Computed values

- Sr2Ag2MgO2Se2 (I4/mmm): PET-OMat-S (machine-learned potential) (remark: without LO-TO splitting) highest Γ-point phonon frequency 480 cm⁻¹
- PtTe2 (P-3m1, #164), -1% biaxial strain in the (0001) plane: DFT-LDA (remark: doubtful: it relaxed to a cell whose proportions differ from the given one's by over 8%) cell volume per atom 23.7 Å³/atom; vs measured: unstrained PtTe2 (P-3m1): volume = 24.43 Å³/atom (diffraction)
- Sc3CuPt (P2/m): PET-OMat-S (machine-learned potential) cell volume per atom 20.3 Å³/atom
- BiSeI (P2_1/m, #11): PBE0 calculated energy gap 2.54 eV; vs measured: BiSeI (Pnma): optical gap = 1.32 eV (light polarised E perpendicular to c)
- InZnCuO3 (P3m1, #156): rev-vdW-DF2 E_f -1.12 eV per atom
- SnPb4CGe4 (I-4m2): WC (remark: doubtful: it includes the strain energy of another functional's geometry) E_f 0.55 eV per atom
- Al4CoNb2 (Cm, #8): r2SCAN meta-GGA (remark: doubtful: the result may have an error that comes from the set-up or the analysis) average distance from the Nb site to the atoms in its nearest-neighbour shell 2.904 Å
- Cd2Mg2Se3Te (P3m1): r2SCAN meta-GGA cell volume per atom 29.1 Å³/atom
- COS (R3m), at 3 GPa: HSE06+D3 cell volume per atom 17.4 Å³/atom
- Nb2S5 (Pmma, #51): r2SCAN meta-GGA calculated energy gap 0.00 eV
- Ta2NaKO6 (Amm2, #38): MACE-MPA-0 (machine-learned potential) E_f -2.81 eV per atom
- As2S7 (P-1, #2), on the lattice of P2S7: r²SCAN+D3(BJ) calculated smallest valence-to-conduction band gap at the same k-point 1.461 eV
- ScGaIn4N6 (P3, #143): LAK cell volume per atom 15.2 Å³/atom
- Ag3Au2Y3 (P-62m, #189): DFT-LDA density of states within about 0.2 eV of the Fermi energy 0.616 states/eV per atom
- VWTa2Te8 (P3m1, #156): rev-vdW-DF2 cell volume per atom 26.1 Å³/atom
- infinite-layer SrCuO2 (P4/mmm), at 4 GPa: HSE12s+SOC density of states within about 0.2 eV of the Fermi energy 0.138 states/eV per atom